CaZnF2I2 (R-3m) by PBE => volume per atom 34.8 Å³ per atom
epsilon-CoSi, +2.4% equibiaxial strain in (001) by GFN1-xTB (tight binding) => volume per atom 11.8 Å³ per atom
Pb2ZrTiO6 (Pmm2), -1.6% biaxial strain in the (001) plane by SevenNet-l3i5+D3(BJ) (machine-learned potential) => volume per atom 14.0 Å³ per atom
In$_{4}$PAsSb$_{2}$ (#156), -2.25% equibiaxial strain in (0001) by PBEsol => volume per atom 29.4 Å³ per atom
InGaSc$_{2}$N$_{4}$ (#6) by MACE-MPA-0 (machine-learned potential) => volume per atom 14.1 Å³ per atom
TiO$_{2}$-II, -0.5% equibiaxial strain in (010) by PBEsol => volume per atom 10.1 Å³ per atom; vs measured: unstrained TiO2 (P42/mnm): volume 10.41 Å³/atom (diffraction)
GaAlN$_{2}$ (#166), 12 GPa by PBEsol => volume per atom 8.5 Å³ per atom
fluorite-type PtIn$_{2}$, -1% equibiaxial strain in (001) by PET-OMat-S (machine-learned potential) => volume per atom 22.4 Å³ per atom; vs measured: unstrained PtIn2 (Fm-3m): volume 21.48 Å³/atom (diffraction)
ZrTaCu2 (P4mm), +1% biaxial strain in the (001) plane by PBEsol => volume per atom 15.7 Å³ per atom
Ga (Cmce), +1.6% uniaxial strain along [010] by PBEsol => volume per atom 19.6 Å³ per atom; vs measured: unstrained Ga (Cmce): volume 19.59 Å³/atom (diffraction)
GaSb (#119) by PET-MAD-S 1.6 (machine-learned potential) => volume per atom 23.4 Å³ per atom
YNbO$_{4}$ (#115), 5 GPa by LDA => volume per atom 10.9 Å³ per atom; vs measured: YNbO4 (C2/c) at ambient pressure: volume 12.22 Å³/atom (diffraction)
zinc-blende ZnS (F-43m), -1% biaxial strain in the (111) plane by PBE => volume per atom 19.9 Å³ per atom; vs measured: unstrained ZnS (F-43m): volume 19.78 Å³/atom (diffraction)
4H-SiC, 10 GPa by GFN1-xTB (tight binding) => volume per atom 10.8 Å³ per atom; vs measured: SiC (R3m) at ambient pressure: volume 10.36 Å³/atom (diffraction)
NaCl (#194) by PBEsol => volume per atom 26.9 Å³ per atom; vs measured: NaCl (Fm-3m): volume 22.19 Å³/atom (diffraction)
B$_{3}$P$_{2}$As (#44) by GFN1-xTB (tight binding) => volume per atom 12.3 Å³ per atom
ScAlO$_{3}$ (#161), 5 GPa by PBE => volume per atom 9.8 Å³ per atom; vs measured: ScAlO3 (Pnma) at ambient pressure: volume 9.30 Å³/atom (diffraction)
FeCoNi (#25) by PBEsol => volume per atom 10.7 Å³ per atom
Mo4SSe7 (P3m1), +0.5% biaxial strain in the (0001) plane by GFN1-xTB (tight binding) (remark: doubtful: it relaxed to a cell whose proportions differ from the given one's by over 8%) => volume per atom 20.1 Å³ per atom
SmSI-type HfNCl by PET-OMAD-S+D3(BJ) (machine-learned potential) => volume per atom 16.1 Å³ per atom
Li$_{2}$AuSb (#216) by r2SCAN => volume per atom 17.6 Å³ per atom; vs measured: volume 16.71 Å³/atom (diffraction)
WMoS$_{4}$ (#164), +1.5% equibiaxial strain in (0001) by GFN1-xTB (tight binding) => volume per atom 17.7 Å³ per atom
GeSi$_{3}$O$_{8}$ (#47), +2.4% equibiaxial strain in (001) by PET-OMAD-S+D3(BJ) (machine-learned potential) => volume per atom 8.5 Å³ per atom
PdNi2 (C2/c) by EAM (force field) => volume per atom 12.4 Å³ per atom
LiInI$_{4}$ (#164) by PBE+D3(BJ) => volume per atom 32.1 Å³ per atom; vs measured: LiInI4 (P21/c): volume 40.04 Å³/atom (diffraction)
In$_{2}$PAs (#216) by PBEsol => volume per atom 26.6 Å³ per atom
ZnIn (#187) by PBE => volume per atom 22.3 Å³ per atom
AlLuO$_{3}$ (#156) by MACE-MPA-0 (machine-learned potential) => volume per atom 12.4 Å³ per atom
La$_{2}$PtAlSi$_{2}$ (#44) by PBE => volume per atom 22.8 Å³ per atom
MoFe6Co (P-6m2) by MACE-MPA-0 (machine-learned potential) => volume per atom 11.8 Å³ per atom
ZrMoRu$_{2}$N$_{2}$ (#99), 2 GPa by LDA => volume per atom 12.2 Å³ per atom
VSi (#225) by LDA => volume per atom 13.8 Å³ per atom